Simulation summary

Within r²SCAN, CaV2O6 in C2/m (-1% uniaxial strain along [001]) (remark: doubtful: two programs disagree under PBEsol) is found to have an a-axis lattice constant of 10.16 Å and a mass per unit volume of 3.111 g/cm3. As measured, CaV2O6 (C2/m) has a = 10.049, b = 3.671, c = 7.033 Å (powder XRD, on the paper's own axes).
Ti7InN2 in Fm-3m, No. 225 was studied in SevenNet-0 (machine-learned potential), where its longitudinal wave velocity of the polycrystalline aggregate equals 6.259 km s⁻¹, its isotropic aggregate V_S equals 3.105 km s⁻¹ and its Debye characteristic temperature from elastic data equals 422.9 K.
ZnMg3 in P-6m2 was studied in GGA-PBEsol (remark: without LO-TO splitting), where its highest-frequency Γ mode without LO–TO splitting equals 254 cm⁻¹.
Rb2AuCuSe2 in C2/m, No. 12 (lattice fixed to that of Rb2AuCuTe2) was studied in SOGGA11, where its lowest optical phonon frequency at Γ (imaginary shown as negative) equals 17.99 cm⁻¹.
Within rVV10, SnPtS3Se in Cm, No. 8 is found to have a lowest optical phonon frequency at Γ (imaginary shown as negative) of 84.72 cm⁻¹.
Within DFT-LDA, SnGe4Si in Imm2, No. 44 is found to have an average volume per atom of 23.1 Å^3/atom.
CsClF6 in R-3m, No. 166 (uniaxial strain ∥ [11-20]: +2%) was studied in GGA-PBEsol (remark: without LO-TO splitting), where its highest-frequency Γ mode without LO–TO splitting equals 603 cm⁻¹.
Within r2SCAN+rVV10, HfZr2Pt3Ni3Zn3 in Imm2, No. 44 is found to have a density of electronic states g(E) within roughly 0.4 eV on either side of the Fermi level of 0.595 states/eV per atom.
Within PET-OMat-S (machine-learned potential), CaHfIrAl in F-43m, No. 216 (remark: without LO-TO splitting) is found to have a highest-frequency Γ mode without LO–TO splitting of 301 cm⁻¹.
Within GGA-PBEsol, ordered Ba0.5Sr0.5Te in R-3m, No. 166 (uniaxial strain ∥ [11-20]: -1.5%) is found to have an average volume per atom of 38.6 Å^3/atom.
Within GGA-PBEsol, In2AlSb3 in P3m1 is found to have a formation enthalpy of -0.08 eV per atom.
Within GGA-PBEsol, scheelite LaNbO4 (-0.8% equibiaxial strain in (001)) is found to have an energy relative to the unstrained structure of 1.418 meV atom⁻¹ and an average in-plane normal stress (+ tensile, − compressive) of -2.058 GPa.
Within HISS, AgBa2TlI6 in R3, No. 146 is found to have a calculated energy band gap of 3.88 eV.
CoAl3 in P6_3/mmc, No. 194 was studied in DFT-LDA, where its calculated energy band gap equals 0.00 eV.
Within TASK, RbHI2 in C2/c, No. 15 (lattice fixed to that of CsHI2) is found to have a calculated energy band gap of 5.43 eV.
Within HSE, ScGaCO in R-3m, No. 166 is found to have a calculated energy band gap of 1.39 eV.
Ta2Nb3VN6 in P-6m2 was studied in r²SCAN, where its a-axis lattice constant equals 2.938 Å, its unit-cell parameter c equals 16.55 Å, its mass per unit volume equals 10.41 g/cm3 and its mean distance to the closest neighbouring atom equals 2.179 Å.
Within r²SCAN, Ni2AuCd in P4/mmm is found to have a density of electronic states g(E) within roughly 0.2 eV on either side of the Fermi level of 0.988 states/eV per atom and a Fermi-surface average of v_F of 2.898 10⁵ m/s.
Within GGA-PBEsol, Ra4SO3 in C2/m is found to have a direction-averaged optical dielectric constant of 4.824 and a polarization-averaged long-wavelength refractive index of 2.196.
Within HSE, SrCdIn2Ge in I4mm is found to have a formation enthalpy of -0.30 eV per atom.
In6GaP4As3 in R3m, No. 160 was studied in PET-OMat-S (machine-learned potential), where its average volume per atom equals 27.0 Å^3/atom.
ScNaS2 in R-3m was studied in r2SCAN0, where its average volume per atom equals 19.9 Å^3/atom.
Within optB86b-vdW, BaAuIn3 in I4mm, No. 107 is found to have an average volume per atom of 27.7 Å^3/atom.
SrZnC2O6 in R-3, No. 148 (-0.75% equibiaxial strain in (10-10)) was studied in r²SCAN, where its average volume per atom equals 11.5 Å^3/atom.
ordered Ta2W0.5Mo0.5Ag in Amm2, No. 38 was studied in PET-OMAD-S (machine-learned potential), where its formation enthalpy equals 0.15 eV per atom.
Within PET-OMAD-S (machine-learned potential), HfSnO4 in Pmmm, No. 47 is found to have an average volume per atom of 12.3 Å^3/atom.
Within GGA-PBEsol, HfVInN in P-3m1, No. 164 (lattice fixed to that of HfTiInN) is found to have a density of electronic states g(E) within roughly 0.2 eV on either side of the Fermi level of 0.556 states/eV per atom.
Within HSE, SrMgAsBr in P4/nmm, No. 129 (lattice fixed to that of BaMgAsBr) is found to have a calculated energy band gap of 1.72 eV.
Within LDA+SOC, PbGe3Si2N8 in R-3m, No. 166 is found to have a calculated energy band gap of 0.76 eV.
Pb2TiZrO6 in P4mm was studied in r²SCAN (remark: doubtful), where its unit-cell parameter c equals 8.562 Å.
BaCu2In in R-3m, No. 166 was studied in PET-OMat-S (machine-learned potential), where its formation enthalpy equals -0.15 eV per atom.
Within GGA-PBEsol, LiAlSe2 in R-3m, No. 166 is found to have a Debye characteristic temperature from elastic data of 373.2 K.